First-principles data

Experiment gives unstrained PbTiO3 (P4mm) a Young's modulus of 81 GPa (298 K). Experiment gives unstrained PbTiO3 (cubic paraelectric, Pm-3m) a C11 of 234 GPa (783 K) and a C44 of 62 GPa (783 K). Experiment gives unstrained PbTiO3 (phase not stated) a Poisson's ratio of 0.2 (approximate, ceramic with PbTiO3 main phase). We ran PET-MAD-S 1.6 (machine-learned potential) on PbTiO3 in Pm-3m (on the lattice of BaTiO3) and found that its VRH shear modulus G is 83.27 GPa, its VRH Young's modulus is 211.6 GPa, its c11 is 246.0 GPa, its c12 is 107.3 GPa, its c44 is 94.08 GPa and its Hill-averaged Poisson ratio is 0.270.
When orthorhombic Nb₂TaVO₈ in No. 35 is calculated with PET-OMat-S (machine-learned potential) (remark: not the ground state), the VRH shear modulus G is 76.46 GPa and the VRH Young's modulus is 201.0 GPa.
When monoclinic Ti₄Ni₄GeSi₃ in No. 6 is calculated with MACE-MPA-0 (machine-learned potential), the VRH shear modulus G is 82.67 GPa and the VRH Young's modulus is 211.6 GPa.
We ran PBEsol on orthorhombic FeSe₂ and found that its VRH shear modulus G is 102.9 GPa, its VRH Young's modulus is 247.7 GPa, its Hill-averaged Poisson ratio is 0.203, its longitudinal acoustic velocity (polycrystalline average) is 6.097 km/s and its transverse elastic wave velocity in the polycrystal is 3.720 km/s.
We ran PET-OMat-S (machine-learned potential) on trigonal Sn₅Ge₃Si₄ in No. 156 and found that its VRH shear modulus G is 30.75 GPa, its VRH Young's modulus is 76.57 GPa, its c11 is 91.02 GPa, its c12 is 29.23 GPa, its c13 is 24.88 GPa and its c33 is 111.6 GPa.
We ran rVV10 on skippenite (Bi2Se2Te) in R-3m and found that its VRH shear modulus G is 21.07 GPa, its VRH Young's modulus is 53.24 GPa, its c11 is 75.60 GPa, its c12 is 23.67 GPa and its c13 is 25.73 GPa.
When orthorhombic Bi₄O₄Cl₃Br in No. 38 is calculated with SevenNet-0+D3(BJ) (machine-learned potential), the VRH shear modulus G is 25.10 GPa, the VRH Young's modulus is 63.97 GPa, the Hill-averaged Poisson ratio is 0.274, the longitudinal acoustic velocity (polycrystalline average) is 3.204 km/s, the transverse elastic wave velocity in the polycrystal is 1.787 km/s and the θ_D^el is 221.5 K.
Measurements on CdTe (F-43m) find a shear modulus of 14 GPa (polycrystal, 298 K) and a Young's modulus of 35.9 GPa (ceramic, 298 K, hot pressed). Measurements on CdTe (zincblende, F-43m) find a Poisson's ratio of 0.41, a longitudinal speed of sound of 3.4 km/s (300 K) and a transverse speed of sound of 1.7 km/s (300 K). When B1 CdTe is calculated with PET-MAD-S 1.6 (machine-learned potential), the VRH shear modulus G is 26.16 GPa, the VRH Young's modulus is 66.84 GPa, the energy difference ΔE with respect to the wurtzite phase is 160.8 meV atom⁻¹, the Hill-averaged Poisson ratio is 0.278, the longitudinal acoustic velocity (polycrystalline average) is 3.470 km/s and the transverse elastic wave velocity in the polycrystal is 1.925 km/s.
When rhombohedral Cd₆Se₅Te in No. 146 is calculated with MACE-MPA-0 (machine-learned potential), the VRH shear modulus G is 13.27 GPa, the VRH Young's modulus is 35.66 GPa, the c11 is 56.82 GPa, the c12 is 31.95 GPa, the c13 is 24.70 GPa and the c33 is 66.23 GPa.
Experiment gives AlN (P63mc) a shear modulus of 130 GPa and a Young's modulus of 330 GPa (commercial ceramic). We ran PBE on AlN in Fm-3m and found that its VRH shear modulus G is 215.2 GPa, its VRH Young's modulus is 502.5 GPa, its c11 is 422.6 GPa, its c12 is 166.6 GPa and its c44 is 304.8 GPa.
When Ga3AlN4 in P3m1 is calculated with MACE-MPA-0 (machine-learned potential), the VRH shear modulus G is 102.4 GPa, the VRH Young's modulus is 253.3 GPa, the c11 is 312.4 GPa, the c12 is 107.8 GPa, the c13 is 62.70 GPa and the c33 is 353.2 GPa.
We ran PET-OMat-S (machine-learned potential) on Cr3SnO in P-4m2 (remark: doubtful) and found that its VRH shear modulus G is 19.89 GPa, its VRH Young's modulus is 53.73 GPa, its c11 is 73.69 GPa, its c12 is 51.36 GPa, its c13 is 54.97 GPa and its c33 is 69.45 GPa.
Experiment gives unstrained SnSe (Pnma) a shear modulus of 9.7 GPa (ultrasonic pulse echo) and a Poisson's ratio of 0.37 (ultrasonic pulse echo). Experiment gives unstrained SnSe (α, Pnma) a Young's modulus of 39 GPa. When cubic SnSe in No. 225 (cell parameters taken from CdSe) is calculated with r2SCAN, the VRH shear modulus G is 34.69 GPa, the VRH Young's modulus is 93.42 GPa, the c11 is 258.8 GPa, the c12 is 22.74 GPa, the c44 is 10.19 GPa and the Hill-averaged Poisson ratio is 0.346.
When monoclinic In₄Al₂P₃N₃ in No. 8 is calculated with PET-OMat-S (machine-learned potential), the VRH shear modulus G is 43.72 GPa and the VRH Young's modulus is 113.1 GPa.
When tetragonal TeMoO₆ in No. 123 is calculated with PET-OMAD-S (machine-learned potential), the VRH shear modulus G is 109.1 GPa, the VRH Young's modulus is 266.9 GPa, the c11 is 500.9 GPa, the c12 is 1.07 GPa, the c13 is -6.75 GPa and the c33 is 470.3 GPa.
When In4Ga3P7 in R3m is calculated with PET-OMat-S (machine-learned potential), the VRH shear modulus G is 35.93 GPa, the VRH Young's modulus is 90.84 GPa, the c11 is 116.2 GPa, the c12 is 39.51 GPa, the c13 is 33.34 GPa and the c33 is 133.7 GPa.
We ran SevenNet-0 (machine-learned potential) on cubic Sb₂Os₂O₇ in No. 227 and found that its VRH shear modulus G is 69.75 GPa, its VRH Young's modulus is 188.8 GPa, its c11 is 296.5 GPa, its c12 is 173.6 GPa, its c44 is 75.88 GPa and its Hill-averaged Poisson ratio is 0.353.
Measurements on Mg (P63/mmc) find a shear modulus of 17 GPa (approximate engineering value), a Young's modulus of 43.6 GPa, a C11 of 59.7 GPa (experimental value quoted from the AIP Handbook), a C12 of 25.7 GPa (single crystal), a C13 of 21.57 GPa (hcp, single crystal, 298 K, adiabatic) and a C33 of 61.5 GPa (single crystal). We ran PET-OMat-S (machine-learned potential) on hcp Mg and found that its VRH shear modulus G is 19.68 GPa, its VRH Young's modulus is 48.84 GPa, its c11 is 59.50 GPa, its c12 is 19.11 GPa, its c13 is 17.30 GPa and its c33 is 56.54 GPa.
Experimentally, Cu2O (Pn-3m) has a shear modulus of 10.3 GPa (single crystal, ultrasonic), a Young's modulus of 30.12 GPa, a C11 of 121 GPa (cuprite, simple cubic, quoted earlier experiment), a C12 of 105 GPa (cuprite, simple cubic, quoted earlier experiment) and a C44 of 12.1 GPa (pulse-echo). When cuprite (Cu₂O) is calculated with PBE+D3(BJ), the VRH shear modulus G is 5.15 GPa, the VRH Young's modulus is 15.25 GPa, the c11 is 131.6 GPa, the c12 is 116.9 GPa and the c44 is 4.05 GPa.
Experimentally, unstrained GaP (F-43m) has a shear modulus of 56.5 GPa and a Young's modulus of 140 GPa. We ran PBE on hexagonal GaP in No. 186 (cell parameters taken from InP) (remark: doubtful) and found that its VRH shear modulus G is 32.25 GPa, its VRH Young's modulus is 61.56 GPa, its c11 is 63.51 GPa, its c12 is -1.73 GPa, its c13 is -5.70 GPa and its c33 is 68.52 GPa.
When RuIrSi2 in P21 is calculated with MACE-MPA-0 (machine-learned potential), the VRH shear modulus G is 114.2 GPa, the VRH Young's modulus is 301.6 GPa, the Hill-averaged Poisson ratio is 0.321, the longitudinal acoustic velocity (polycrystalline average) is 6.247 km/s, the transverse elastic wave velocity in the polycrystal is 3.208 km/s and the θ_D^el is 454.0 K.
When monoclinic NbVGa₆ in No. 12 is calculated with MACE-MPA-0 (machine-learned potential), the VRH shear modulus G is 73.50 GPa and the VRH Young's modulus is 184.1 GPa.
We ran LDA on monoclinic Te₈Se in No. 5 (remark: doubtful) and found that its VRH shear modulus G is 26.20 GPa, its VRH Young's modulus is 65.57 GPa, its Hill-averaged Poisson ratio is 0.252, its longitudinal acoustic velocity (polycrystalline average) is 3.478 km/s, its transverse elastic wave velocity in the polycrystal is 2.003 km/s and its θ_D^el is 210.6 K.
When rhombohedral Mg₂ZrSiO₆ in No. 146 is calculated with SevenNet-0 (machine-learned potential), the VRH shear modulus G is 79.49 GPa, the VRH Young's modulus is 201.2 GPa, the c11 is 308.9 GPa, the c12 is 133.1 GPa, the c13 is 67.00 GPa and the c33 is 193.5 GPa.